DFT results

MnRh2SeO8 (P2/m, #10) was studied in DFT-r2SCAN, where its density of states within about 0.4 eV of the Fermi level equals 0.358 states/eV per atom, its spin polarisation near the Fermi level equals -0.58 % and its largest spin moment on one atom equals 2.660 μB. Within SG4, Pb2HgS2Cl2 (C2/m) (+2% biaxial strain in the (001) plane) is found to have a computed band gap of 2.1 eV. Within MACE-MPA-0 (machine-learned potential), Ba2La2O5 (P4/mmm, #123) (remark: without LO-TO splitting) is found to have a highest zone-center phonon of 571 cm⁻¹. VIr3 (I4/mmm, #139) was studied in DFT-HSE06, where its volume equals 14 Å³ per atom. As measured, VIr3 (Pm-3m) has a volume of 13.85 Å³/atom (diffraction). Within DFT-HSE06, Np2Rh2In (P4/mbm, #127) is found to have a computed band gap of 0.0 eV. C3Se8 (P-1, #2) was studied in HSE06+D3(BJ), where its computed band gap equals 1.8 eV. Within DFT-PBEsol, Hf4Fe3Ir (P4/mmm, #123) is found to have a lattice constant a of 3.137 Å, a lattice constant c of 12.59 Å, a density of 14.39 g/cm³ and a mean distance to the nearest neighbour of 2.698 Å. CuAu-ordered In0.5Ga0.5P was studied in DFT-PBEsol, where its lowest optical phonon at the zone centre (negative if imaginary) equals 78.98 cm⁻¹. Within DFT-HSE06, CrAl3 (I4/mmm) (-1% uniaxial strain along [001]) (remark: not the ground state) is found to have a density of states within about 0.2 eV of the Fermi level of 0.236 states/eV per atom, a spin polarisation near the Fermi level of -30.22 % and a largest spin moment on one atom of 3.125 μB. Mn2FePb (P4/mmm) was studied in rMS-RPBEl, where its volume equals 16 Å³ per atom. Within DFT (LDA), V5Ru3 (P4/mmm, #123) (remark: doubtful: it includes the strain energy of another functional's geometry) is found to have a formation energy of -0.2 eV per atom. MgB2GeO6 (R-3, #148) was studied in TPSS, where its volume equals 9 Å³ per atom. ZrNi2As2 (I4/mmm, #139) was studied in DFT-PBEsol, where its lowest optical phonon at the zone centre (negative if imaginary) equals 113.9 cm⁻¹, its reflectance at 589 nm equals 53.20 %, its refractive index at 589 nm equals 2.934, its extinction coefficient at 589 nm equals 3.098, its refractive index at 193 nm equals 1.798 and its extinction coefficient at 193 nm equals 2.217. CoNi2Zn (P4/mmm, #123) was studied in PBEsol+SOC, where its density of states within about 0.2 eV of the Fermi level equals 0.893 states/eV per atom, its largest spin moment on one atom equals 1.681 μB and its largest orbital moment on one atom, in size equals 0.081 μB. Within HSE06+D3(BJ), Ti2Cl3Br3 (Amm2) is found to have a computed smallest direct gap of 1.413 eV. sphalerite zinc telluride (+3.38% shear strain between [110] and [001]) was studied in DFT-HSE06, where its computed band gap equals 2.0 eV. Experimentally, unstrained ZnTe (F-43m) has a band gap of 2.26 eV (bulk). Within DFT-r2SCAN, Cd3MgS2Se2 (Cmmm, #65) is found to have a formation energy of -0.9 eV per atom. Within LDA+SOC, Sn2VSe5Te (P3m1, #156) is found to have a magnetic moment of 0.1 μB per atom. Within r2SCAN+D4, C11H20N2O3 (P1, #1) (at 4 GPa) (remark: doubtful) is found to have a hole mass (harmonic mean over directions) of 3.445 m_e. Y3GaO6 (Cmc21, #36) (at 5 GPa) was studied in DFT-r2SCAN, where its lattice constant a equals 8.751 Å, its lattice constant b equals 10.97 Å, its lattice constant c equals 5.364 Å, its density equals 5.579 g/cm³, its mean distance to the nearest neighbour equals 2.019 Å and its shortest distance from Y to its first shell of neighbours equals 2.176 Å. Experiment gives Y3GaO6 (Cmc21) a = 8.843, b = 11.098, c = 5.398 Å (powder, 295 K, X-ray diffraction, on the paper's own axes). ZrSn2PtS8 (P3m1, #156) (+3% uniaxial strain along [1-100]) was studied in rev-vdW-DF2, where its hole mass (harmonic mean over directions) equals 1.641 m_e, its energy relative to the unstrained cell equals 7.316 meV/atom and its uniaxial stress, positive in tension equals 3.651 GPa. phosphorus oxybromide (Aem2, #39) was studied in rev-vdW-DF2, where its computed smallest direct gap equals 2.669 eV. MnCoPt2Ni2 (P2/m, #10) was studied in DFT-r2SCAN, where its density of states within about 0.2 eV of the Fermi level equals 0.638 states/eV per atom, its spin polarisation near the Fermi level equals -43.04 %, its shear modulus (Hill average) equals 81.87 GPa, its Young's modulus (Hill average) equals 215.2 GPa, its largest spin moment on one atom equals 3.814 μB and its Poisson's ratio (Hill average) equals 0.314. Ti7C2N5 (C2/m, #12) (at 12 GPa) was studied in DFT (LDA), where its density of states within about 0.4 eV of the Fermi level equals 0.339 states/eV per atom.